Crystal  Space group  System  Method  Remark  Result  experiment
W3Mo5  C2  +1.2% biaxial strain in the (001) plane  r²SCAN  -  maximum first-shell bond length around tungsten 2.771 angstrom; (001) out-of-plane strain -1.051 %  -
Ga2BSbAs2  P3m1  -  r²SCAN  -  lowest zone-center optical phonon frequency (negative if imaginary) 59.05 cm⁻¹  -
Hg5S2Se2Te  No. 119  -  Stillinger-Weber (force field)  without LO-TO splitting  maximum zone-center phonon frequency (no LO-TO splitting) 339 cm⁻¹  -
PtNiGeSi  No. 6  +3% biaxial strain in (001), no Poisson relaxation  PBE  -  mean distance to the closest neighbouring atom 2.416 angstrom; shortest Pt–X distance (X in the first shell) 2.457 angstrom; maximum first-shell bond length around platinum 3.051 angstrom  -
H12CuSnN2O6  No. 2  -  rev-vdW-DF2  doubtful  electron band mass 3.31 m0  -
TiSnS4  No. 156  at 1.5 GPa  PBE+D3(BJ)  -  average volume per atom 19.8 Å³/atom  -
Al5P4As  No. 82  (001) biaxial strain, ε = -1%  r²SCAN  -  harmonic average of the effective mass of holes over crystal directions 0.350 m0; elastic strain energy 1.871 meV atom⁻¹; mean in-plane normal stress in the tension-positive convention -1.387 GPa  -
ZnGeN2  P3m1  on the lattice of ZnSiN2  LDA  doubtful: the gap is so narrow that the bands may be crossed or inverted  calculated minimum vertical band gap 0.113 eV  unstrained ZnGeN2 (Pna21): band gap 3.3 eV (approximate value)
In2NP  P-6m2  -  LDA  -  average v_F 2.325 10⁵ m/s  -
Sr2ZrNbO6  No. 123  -  PBE  -  average volume per atom 14.0 Å³/atom  -
monoclinic Cu6Sn5  -  (001) biaxial strain, ε = -3%  r²SCAN  -  calculated band gap 0.00 eV  unstrained Cu6Sn5 (C2/c): band gap 0 eV (metallic, no gap)
niobium arsenide  No. 109  (110) biaxial strain, ε = -2%  PBEsol  -  (110) out-of-plane strain 0.829 %  -
MgZn5S4Te2  No. 156  (0001) biaxial strain, ε = +1.5%  PET-OMAD-S (machine-learned potential)  -  elastic strain energy 3.540 meV atom⁻¹; mean in-plane normal stress in the tension-positive convention 1.631 GPa  -
cubic La2O3  Ia-3  +1.6% biaxial strain in the (111) plane  r²SCAN  -  lowest zone-center optical phonon frequency (negative if imaginary) 76.55 cm⁻¹; direction-averaged optical dielectric constant 3.976; direction-averaged n(0) 1.994; birefringence Δn (n_e − n_o) 0.010  unstrained La2O3 (P-3m1): electronic permittivity 4 (refractive index squared); unstrained La2O3 (phase not stated): refractive index 1.88 (at 525 nm, approximate, for 500-550 nm)
NbSiBi  P4/nmm  -  PBEsol  -  calculated band gap 0.00 eV  -
WS2  P63/mmc  +1.5% uniaxial strain along [1-100]  GFN1-xTB (tight binding)  -  harmonic average of the effective mass of holes over crystal directions 0.619 m0; elastic strain energy 2.246 meV atom⁻¹; σ_uniaxial (tensile > 0) 2.775 GPa  WS2 (single layer, P63/mmc): hole mass 0.4 m_e (monolayer, film, 110 K, ARPES)